Calculated properties

Crystal, Space group, Case, measured, Method, Remark, Result
NbMnRu2, "C2/m, No. 12", -, -, PBEsol+DMFT, -, largest long-lived d-shell local moment in the paramagnetic state 3.479 μB; largest equal-time local magnetic moment of any d shell 3.671 μB
RbNbAsO5Cl(100) slab, "P4/nmm, No. 129", thickness t = 6.7 Å, -, r²SCAN+D3(BJ)-ATM, -, E_vac − E_CBM 3.36 eV
Ta2W, C2/m, "Nb substituting for W, 1 in 12", -, r²SCAN+D3(BJ)-ATM+SOC, -, DOS within ~0.4 eV of EF 0.978 states/eV per atom
trigonal LiNbO3, -, "substitutional La on the Nb site (La(Nb)), substitution level 1/8", -, r²SCAN+D3(BJ), -, net spin magnetic moment per cell 2 μB; maximum site-projected spin moment 0.586 μB
La4SbAs2Te, P2/m, "neutral Te vacancy, 32-atom cell", -, r²SCAN, -, DOS within ~0.4 eV of EF 0.414 states/eV per atom
Ba2HfS2Se2(100) slab, "I4/mmm, No. 139", thickness t = 12.3 Å, -, sX-LDA, -, calculated energy gap 1.02 eV
MgZr2N(11-20) slab, "R3m, No. 160", thickness t = 6.5 Å, -, PBEsol, -, calculated energy gap 0.00 eV
tetragonal TlS, I4/mcm, -, volume 25.76 Å³/atom (diffraction), LDA, -, V/N 24.5 Å³ per atom
La2NiGeO6, "C2/m, No. 12", "substitutional In on the Ge site (In(Ge)), substitution level 1/4", -, r²SCAN, not the ground state, substitutional energy 2.09 eV
Ta2Nb2Ru(001) slab, "I4/mmm, No. 139", thickness t = 16.3 Å, -, AM05, -, DOS within ~0.2 eV of EF 1.310 states/eV per atom
BaSr2SnO, "P4/mmm, No. 123", -, -, r²SCAN, -, θD from elastic constants 277.8 K
MoNiCu2, "P4mm, No. 99", -, -, PET-OMat-S (machine-learned potential), without LO-TO splitting, highest phonon wavenumber at q = 0 (without LO–TO splitting) 255 cm^-1
Y4SiSbTe2, "P2/m, No. 10", "substitutional P on the Te site (P(Te)) (site 2 of 2), dopant: P, 12.5%", -, r²SCAN, -, DOS within ~0.4 eV of EF 0.236 states/eV per atom
AuAl8(110) slab, "I4/mmm, No. 139", thickness t = 12.0 Å, -, WC, doubtful: it includes the strain energy of another functional's geometry, surface energy 0.99 J m-2
Mg3LaRh8, "Cm, No. 8", "neutral Mg-on-Rh antisite defect (Mg(Rh)) (site 4 of 4), cell size N_atoms = 36", -, r²SCAN, -, maximum host-atom displacement 0.112 Å
CmSe2, P4/nmm, "Br substituting for Se (8-fold site), 1 in 16", -, HSE06, doubtful, net spin magnetic moment per cell 55.23 μB